Measurements on EuGa2Se4 (Fddd) find a volume of 26.18 Å³/atom (diffraction). At the r2SCAN+D3 level, EuGa2Se4 [Fddd] shows an average volume per atom of 25.9 Å3/atom.